Simulation summary

Calculations on BaCa3SbTe2Cl (Immm) with PBEsol yield a bulk modulus B of 33 GPa.

With M08-HX, we obtain for Sr3Sc2O5S (P4/mmm) (+2.25% biaxial strain in (001), no Poisson relaxation) a theoretical band gap E_g of 6.56 eV.

Calculations on Li2RaGeSe4 (I-42m) (under biaxial strain of -1.6% in the (001) plane) with B3PW91 yield a cell volume per atom of 26.7 Å³ per atom.

Calculations on MgZr2Rh3 (P4/mmm) with PBEsol yield a lowest ω_opt(Γ) (< 0 if imaginary) of 82.51 1/cm, a phonon contribution to the basal-plane electrical resistivity at room temperature of 24.58 μΩ·cm, a ρ_c (phonon-limited, 300 K) of 46.62 μΩ·cm, a λ_ep of 0.567 and an electron mean free path (EMFP) at room temperature of 6.947 nm.

Calculations on C49 HfSi2 (Cmcm) (at 16 GPa) with HSE06 (remark: without LO-TO splitting) yield a highest phonon wavenumber at q = 0 (without LO–TO splitting) of 501 1/cm.

With PBEsol, we obtain for CaAg4P2 (Cmmm) (at 10 gigapascals) a cell volume per atom of 16.3 Å³ per atom.

With r²SCAN, we obtain for TaMo2Si6 (C222) a mean density of states in a window of roughly ±0.2 eV centred on E_F of 0.268 states/eV per atom.

As measured, LaAu2Si2 (I4/mmm) has a volume of 19.15 Å³/atom (diffraction). With SOGGA, we obtain for LaAu2Si2 (I4/mmm) a cell volume per atom of 19.3 Å³ per atom.

Calculations on Zr3Au (P4/mmm) with optB88-vdW yield a mean density of states in a window of roughly ±0.2 eV centred on E_F of 0.762 states/eV per atom and an avg. Fermi velocity v_F of 3.061 10⁵ m/s.

Calculations on LaPtAsO6 (P312) (on the lattice of LaPtSbO6) with r²SCAN yield a low-frequency dielectric constant of 17.6.

With PBEsol, we obtain for Sn5SiC2 (R3m) a formation energy from the elements of 0.58 eV/atom.

With HSE06, we obtain for CdSn3S4 (P4/mmm) a lowest ω_opt(Γ) (< 0 if imaginary) of -97.10 1/cm.